DFT (r2SCAN) gives rhombohedral Ti8C3N4 (R-3m, #166) a crystallographic density D_x of 5.07 g/cm³, an energy relative to competing phases of 25 meV atom⁻¹, a cohesive energy E_c of 6.80 eV/atom and a DOS at E_F of 0.26 per eV per atom.
Experiment gives SrHfO3 (cubic perovskite, Pm-3m) a band gap of 6.1 eV. hybrid DFT (HSE06) predicts that tetragonal SrHfO3 (I4/mcm) has a theoretical band-gap energy of 5.72 eV.
Meep, on r2SCAN+rVV10 gives CsCdIn3 (I4mm) a WGP extinction ratio at λ = 193 nm of -0.6 dB and a TM transmittance of the wire grid at 193 nm of 16 %.
r2SCAN+rVV10 predicts that rhombohedral As3Se2 (R-3m, #166) has an atomic volume of 22.4 Å³ per atom.
hybrid DFT (HSE06) predicts that monoclinic SbSe2 (C2/m, #12) has a theoretical band-gap energy of 1.19 eV.
Measurements on Ba3Nb6Si4O26 (P-62m) find a volume of 14.04 Å³/atom (diffraction). DFT (r2SCAN) predicts that Ba3Nb6Si4O26 (P31m) (no spin) has an atomic volume of 14.2 Å³ per atom.
r2SCAN+U predicts that monoclinic NaCaMnTiSi2O8F (P2_1/c, #14) has a phonon mean free path at 50% cumulative lattice thermal conductivity at 300 K (BTE, r2SCAN+U) of 21.0 nm and a four-phonon scattering fraction for heat-carrying modes at 300 K from the Boltzmann transport equation with r2SCAN+U of 12.0 %.
Boltzmann equation in r2SCAN, with Se's mass set to 32 predicts that tetragonal Y2SiSe (I4_1/amd, #141) (temperature: 300, mass of: Se, mass: 32.0) has a mean fractional linewidth ⟨Γ/ω⟩ at T = 300 K from the phonon BTE (r2SCAN, one element assigned a different mass) of 0.65 %, an off-diagonal share of the phonon thermal conductivity at 300 K from r2SCAN Boltzmann transport with one atomic species assigned a different mass of 0.89 %, a four-phonon contribution to the total scattering rate of heat-carrying phonons at 300 K with one element's mass modified (BTE, r2SCAN) of 6.7 % and a κ-weighted median phonon MFP at 300 K with mass substitution on one element (Boltzmann transport, r2SCAN meta-GGA) of 70.0 nm.
Experiment gives ZrO2 (monoclinic, P21/c) a formation enthalpy of -258.5 kcal/mol (298 K). HSE06+D3 predicts that orthorhombic-I ZrO2 (Pbca, #61) has an enthalpy of formation of -3.63 eV/atom.
r2SCAN+rVV10, for the best-conducting or the mean polarisation predicts that rhombohedral Ru5Rh4 (R-3m, #166) has an energy of the first plasmon for the polarisation of highest conductivity or averaged over polarisations of 10.18 eV.
When LaWN3 (R3c) is measured, the band gap is 1.2 eV (powder). HSE06 with spin-orbit coupling predicts that LaWN3 (R3m) has a CBM spin splitting (HSE06) of 234 meV, a bandgap calculated using HSE06 with SOC of 1.28 eV, a valence-band-edge spin splitting calculated with HSE06 of 0.000 meV, a linear spin-splitting coefficient at the valence band maximum (HSE06) of 0.00 eV Å, a HSE06+SOC band gap indirectness (E_dir − E_g) of 1.11 eV and a HSE06 VBM valley splitting of 0.000 meV.
hybrid DFT (HSE06) gives rhombohedral Bi3SbTe6 (R3m, #160) a theoretical band-gap energy of 0.74 eV.